First-principles data

compound, space group, expt., theory, average volume per atom [Å3/atom]
bismuthyl fluoride, P63mc, BiOF (P4/nmm): volume 14.66 Å³/atom (diffraction), PBEsol, 13.9
SrCaBr4, Cmmm, -, LDA, 33.8